r²SCAN+rVV10 gives SbTe5 (#10) a shear modulus of 9 GPa and a Young's modulus of 24 GPa.
DFT-r2SCAN gives Ti12O25 (C2/m) a shear modulus of 70 GPa and a Young's modulus of 188 GPa.
DFT-r2SCAN predicts that AcOCl (#129) has a shear modulus of 34 GPa and a Young's modulus of 89 GPa.
r²SCAN+rVV10 predicts that K4PbI6 (R-3c) has a shear modulus of 6 GPa and a Young's modulus of 17 GPa.
r²SCAN+rVV10 gives alpha-LiAlO2 (R-3m) a shear modulus of 119 GPa and a Young's modulus of 286 GPa.
DFT-r2SCAN gives MgF2 (Pbcn) a shear modulus of 53 GPa and a Young's modulus of 136 GPa. When MgF2 (P42/mnm) is measured, the shear modulus is 54.7 GPa (298 K, ultrasonic pulse superposition) and the Young's modulus is 138 GPa (298 K).
DFT-r2SCAN predicts that ScSi (Cmcm) has a shear modulus of 74 GPa and a Young's modulus of 180 GPa.
DFT-r2SCAN gives Co3Ir (P-1) a shear modulus of 99 GPa and a Young's modulus of 263 GPa.
r²SCAN+rVV10 gives LiPN2 (I-42d) a shear modulus of 107 GPa and a Young's modulus of 258 GPa.
DFT-r2SCAN gives BaPdTe2 (#63) a shear modulus of 14 GPa and a Young's modulus of 36 GPa.
r²SCAN+rVV10 gives TlSi9 (#166) a shear modulus of 50 GPa and a Young's modulus of 125 GPa.
DFT-r2SCAN gives Mn2Co2Ni2SnGe (#166) a shear modulus of 39 GPa and a Young's modulus of 108 GPa.
DFT-r2SCAN gives MgHfZr2N4 (#123) a shear modulus of 181 GPa and a Young's modulus of 438 GPa.
r²SCAN+rVV10 predicts that Sc5Te8 (C2/m) has a shear modulus of 20 GPa and a Young's modulus of 50 GPa.
DFT-r2SCAN gives CsSc2SnTe2 (#164) a shear modulus of 10 GPa and a Young's modulus of 28 GPa.
r²SCAN+rVV10 gives OsSbSe (#14) a shear modulus of 88 GPa and a Young's modulus of 218 GPa.